Calculated properties

Nb$_2$Mo$_2$S$_5$Se$_3$ in P3m1, No. 156, biaxially strained by +0.8% in the (0001) plane by r2SCAN+D3(BJ) (remark: doubtful) -> DOS within ~0.4 eV of E$_F$ 0.359 states/eV per atom
TaMoN$_2$ in P-3m1, No. 164 by r2SCAN+D3(BJ)-ATM+SOC -> DOS within ~0.4 eV of E$_F$ 0.415 states/eV per atom
W$_3$ZrS$_3$Se$_5$ in P3m1, No. 156 by PBE+D3(BJ) -> DOS within ~0.4 eV of E$_F$ 0.180 states/eV per atom
ScB$_5$N$_6$ in P3m1, No. 156, in the unit cell of AlB$_5$N$_6$ by PBE (remark: doubtful) -> DOS within ~0.4 eV of E$_F$ 0.103 states/eV per atom
MnFePt in I4mm, No. 107 by PBE -> DOS within ~0.4 eV of E$_F$ 1.060 states/eV per atom, maximum spin magnetic moment on a single atom 3.055 Bohr magnetons
W$_3$NbS$_5$Se$_3$ in P3m1, No. 156 by r2SCAN+D3(BJ) -> DOS within ~0.4 eV of E$_F$ 0.223 states/eV per atom
Sn2Ge3Pb7 in P3m1 by AM05 -> DOS within ~0.4 eV of E$_F$ 0.343 states/eV per atom
Mg2Cu2SiGeO8 in Imm2, +1.2% biaxial strain in the (100) plane by PBEsol -> DOS within ~0.4 eV of E$_F$ 0.317 states/eV per atom, spin polarisation in the vicinity of the Fermi level -74.42 %, maximum spin magnetic moment on a single atom 0.592 Bohr magnetons, total energy per atom referenced to zero strain 2.582 meV/atom, direction-averaged in-plane stress σ$_{ip}$ (positive for tension) 3.792 GPa
TiCrC$_2$ in R-3m, No. 166 by LDA (remark: doubtful) -> DOS within ~0.4 eV of E$_F$ 0.538 states/eV per atom
SnSi11 in C222, +1.6% biaxial strain in the (001) plane, other dimensions held by PBEsol -> DOS within ~0.4 eV of E$_F$ 0.371 states/eV per atom, direction-averaged in-plane stress σ$_{ip}$ (positive for tension) 3.843 GPa
Pb4Bi2O9 in P-3m1 by PBE -> DOS within ~0.4 eV of E$_F$ 0.129 states/eV per atom
Ca$_3$Au$_8$ in Im-3m, No. 229, at p = 4.5 GPa by SCAN -> DOS within ~0.4 eV of E$_F$ 0.385 states/eV per atom
KOs$_2$S$_6$ in Fd-3m, No. 227, at p = 2 GPa by PBE -> DOS within ~0.4 eV of E$_F$ 0.866 states/eV per atom
ScNb$_3$Al$_{12}$ in P4mm, No. 99, in the unit cell of ScHf$_3$Al$_{12}$ by r2SCAN -> DOS within ~0.4 eV of E$_F$ 0.322 states/eV per atom
NiAs-type chromium antimonide in P6$_3$/mmc, No. 194, initial structure: P63/mmc by AM05 -> DOS within ~0.4 eV of E$_F$ 0.578 states/eV per atom, spin polarisation in the vicinity of the Fermi level 34.28 %, maximum spin magnetic moment on a single atom 3.014 Bohr magnetons [expt.: ordered moment 2.7 μB (B8_1 (NiAs type), for Cr, given as 2S, below Neel point, neutron diffraction)]
Ba$_8$Sb$_2$AsP in Amm2, No. 38 by PBEsol+D3(BJ) -> DOS within ~0.4 eV of E$_F$ 0.613 states/eV per atom
AlBN$_2$ in P3m1, No. 156, at p = 4.5 GPa by revPBE+D3 (remark: doubtful) -> DOS within ~0.4 eV of E$_F$ 0.257 states/eV per atom
RuCo$_3$Si$_8$ in C2/m, No. 12, at p = 4.5 GPa by AM05 -> DOS within ~0.4 eV of E$_F$ 0.390 states/eV per atom
ZrTa$_7$Si$_8$ in Pmmm, No. 47 by rSCAN -> DOS within ~0.4 eV of E$_F$ 0.416 states/eV per atom
CoNi$_3$Si$_8$ in Cmmm, No. 65, biaxially strained by +1% in the (001) plane by WC -> DOS within ~0.4 eV of E$_F$ 0.211 states/eV per atom, total energy per atom referenced to zero strain 2.501 meV/atom, direction-averaged in-plane stress σ$_{ip}$ (positive for tension) 2.990 GPa
FeCo6Pt7 in P4/mmm, at 10 GPa by r2SCAN -> DOS within ~0.4 eV of E$_F$ 0.784 states/eV per atom, spin polarisation in the vicinity of the Fermi level -61.64 %, maximum spin magnetic moment on a single atom 3.226 Bohr magnetons
TaMo3S6Se2 in Pm, +2% biaxial strain in the (001) plane, other dimensions held by PBE+D3(BJ) (remark: doubtful) -> DOS within ~0.4 eV of E$_F$ 0.244 states/eV per atom
Cu3Au-type ZnPt$_3$, in the unit cell of NiPt$_3$ by PBE -> DOS within ~0.4 eV of E$_F$ 0.762 states/eV per atom
TiNiCo$_2$Si$_2$ in P2$_1$/c, No. 14, strained +1.2% in shear between [100] and [010] by LDA -> DOS within ~0.4 eV of E$_F$ 0.755 states/eV per atom
TiCrAlC in P3m1, No. 156, +3% uniaxial strain parallel to [0001] by PBEsol -> DOS within ~0.4 eV of E$_F$ 0.634 states/eV per atom, total energy per atom referenced to zero strain 9.064 meV/atom, stress along the uniaxial loading direction (positive for tension) 7.872 GPa
TaZr$_2$NbO$_8$ in P-4m2, No. 115 by r2SCAN (remark: doubtful) -> DOS within ~0.4 eV of E$_F$ 0.516 states/eV per atom
CuInSnO4 in Pmc21, at 10 GPa by PBEsol -> DOS within ~0.4 eV of E$_F$ 0.175 states/eV per atom
V$_3$CrO$_8$ in Immm, No. 71 by r2SCAN -> DOS within ~0.4 eV of E$_F$ 0.354 states/eV per atom, spin polarisation in the vicinity of the Fermi level 98.83 %, maximum spin magnetic moment on a single atom 2.678 Bohr magnetons
Zr$_4$Ti$_2$NbN$_7$ in R-3m, No. 166, biaxially strained by +1% in the (0001) plane by PBE -> DOS within ~0.4 eV of E$_F$ 0.405 states/eV per atom, total energy per atom referenced to zero strain 2.797 meV/atom, direction-averaged in-plane stress σ$_{ip}$ (positive for tension) 4.024 GPa
MnGa4 in Im-3m, +2.4% biaxial strain in the (001) plane by r2SCAN -> DOS within ~0.4 eV of E$_F$ 0.252 states/eV per atom, maximum spin magnetic moment on a single atom 2.070 Bohr magnetons, direction-averaged in-plane stress σ$_{ip}$ (positive for tension) 4.051 GPa [expt.: unstrained MnGa4 (cubic PtHg4 type, Im-3m): ordered moment 0.8 μB (for Mn, 1.5 K, neutron powder diffraction)]
HfTaTiVSi8 in Cm, +2% uniaxial strain along [010] by PBEsol -> DOS within ~0.4 eV of E$_F$ 0.468 states/eV per atom, total energy per atom referenced to zero strain 3.475 meV/atom, stress along the uniaxial loading direction (positive for tension) 3.752 GPa
AlBP2 in P-6m2, at 4.5 GPa by LDA -> DOS within ~0.4 eV of E$_F$ 0.284 states/eV per atom